Computed values

Formula & Symmetry & System & Functional & Remark & Highest Γ-point phonon frequency [cm⁻¹] & measured \\
\hline
FrAgF$_5$ & C2/m, #12 & under biaxial strain of +1% in the (010) plane & PBEsol & without LO-TO splitting & 594 & - \\
H$_4$SnP$_2$F$_2$ & C2/m, #12 & - & r2SCAN+D3(BJ) & without LO-TO splitting & 2489 & - \\
r-BN & R3m, #160 & - & rev-vdW-DF2 & without LO-TO splitting & 1347 & highest zone-centre phonon 1366 cm⁻¹ (rhombohedral, ABC stacking, powder, Raman spectroscopy) \\
In4NP2Bi & P3m1 & - & HSE06 & without LO-TO splitting & 530 & - \\